Computed values

tetragonal WO3 (P4/ncc), -1% biaxial strain in the (001) plane by MACE-MPA-0 (machine-learned potential) → ω_max(Γ) of the simulation cell 1035 cm⁻¹, E_strain 1.304 meV atom⁻¹, direction-averaged in-plane stress σ_ip (positive for tension) -1.567 GPa
ZrMo2O8 (C2/c), +2% uniaxial strain along [100] by vdW-DF-cx+U → calculated direct gap E_g,dir 3.247 eV
Cu2LaMg (Fm-3m, cubic), +1.2% biaxial strain in the (111) plane by DFT (r2SCAN) → lowest zone-center optical phonon frequency (negative if imaginary) 50.88 cm⁻¹
P2S3 (Pmn21, orthorhombic) by HSE06+D3(BJ) → cell volume per atom 23.3 Å3/atom
SnAlAgTeS3 (P1, triclinic) by DFT-PBEsol → ΔE_f -0.49 eV per atom
Co3NiCu2In2 (Fmmm) by PET-OMat-S (machine-learned potential) → Debye temperature from elastic wave velocities 340.3 K
Zn2Cu4Si2Se5S3 (P1, triclinic) by DFT-PBEsol (remark: doubtful) → ε(0) 10.8
CaCuIn2 (Cmcm) by r2SCAN+SOC → average DOS within approximately ±0.2 eV of the Fermi level 0.281 states/eV per atom
W2Zr2C3 (R-3m, rhombohedral) by DFT (r2SCAN) → average DOS within approximately ±0.2 eV of the Fermi level 0.344 states/eV per atom
PdAu6 (P4/mmm, tetragonal) by EAM (force field) → lowest zone-center optical phonon frequency (negative if imaginary) 53.61 cm⁻¹
MoWO6 (R3m, rhombohedral), -1% uniaxial strain along [0001] by ωB97X → cell volume per atom 14.2 Å3/atom
Rb3KH4Po4 (Imm2, orthorhombic) by DFT-PBEsol → calculated density 4.922 g cm⁻³, mean NN distance 2.347 Å, lattice parameter a 5.955 Å, lattice constant b 12.80 Å, unit-cell parameter c 10.05 Å, ⟨d_NN⟩ (K site, 4-fold coordination) 3.114 Å
ZnSn2PbS4 (Cm, monoclinic) by DFT (r2SCAN) → direction-averaged hole mass m_h (harmonic mean) 0.628 m₀
LaCu4In (Cmmm) by DFT-PBEsol → aggregate compressional wave velocity V_P 4.351 km/s, transverse sound velocity v_t of the polycrystalline aggregate 2.221 km/s, Debye temperature from elastic wave velocities 288.5 K
InCu (P63/mmc, hexagonal), -3% uniaxial strain along [1-100] by DFT (LDA) → lowest zone-center optical phonon frequency (negative if imaginary) 114.8 cm⁻¹
Li2O (P42/mnm, tetragonal), started as P42/mnm by DFT-PBEsol → cell volume per atom 9.4 Å3/atom; vs experimental value: Li2O (Fm-3m): volume = 8.26 Å³/atom (diffraction)
KRbTe5 (Cm, monoclinic) by PET-OMat-S (machine-learned potential) (remark: without LO-TO splitting) → top zone-centre optical mode 162 cm⁻¹
Zn3CuCa2 (R-3m, rhombohedral) by PET-MAD-S 1.6 (machine-learned potential) → elastic modulus C44 25.91 GPa, ν_VRH 0.296, aggregate compressional wave velocity V_P 4.262 km/s, transverse sound velocity v_t of the polycrystalline aggregate 2.295 km/s, Debye temperature from elastic wave velocities 285.7 K
Cu6Pt3NiCo2 (C2/m, monoclinic) by hybrid DFT (HSE06) → calculated band-gap energy 0.00 eV
InB3N3P (R3m, rhombohedral) by r2SCAN-L → ΔE_f -0.19 eV per atom
Pt2SnHfSe8 (P2/m, monoclinic), -2.4% uniaxial strain along [100] by r2SCAN+D3(BJ) → calculated direct gap E_g,dir 1.036 eV
Cd2Pb2S3Se (R-3m, rhombohedral), +3.6% shear strain between [1-100] and [0001] by PET-MAD-S 1.6 (machine-learned potential) → lowest zone-center optical phonon frequency (negative if imaginary) 40.98 cm⁻¹
TiMgK2Te4 (I-42m, tetragonal) by DFT (r2SCAN) → direction-averaged hole mass m_h (harmonic mean) 0.830 m₀
ZnHgO2 (C2/c) by DFT (r2SCAN) → lowest zone-center optical phonon frequency (negative if imaginary) 39.36 cm⁻¹